R8 Si | SCC-DFTB (tight binding) (remark: without LO-TO splitting) | maximum zone-center phonon frequency (no LO-TO splitting) 484 1/cm [lab value: Si (Fd-3m): highest zone-centre phonon 521 cm⁻¹ (at room temperature, by Raman spectroscopy)]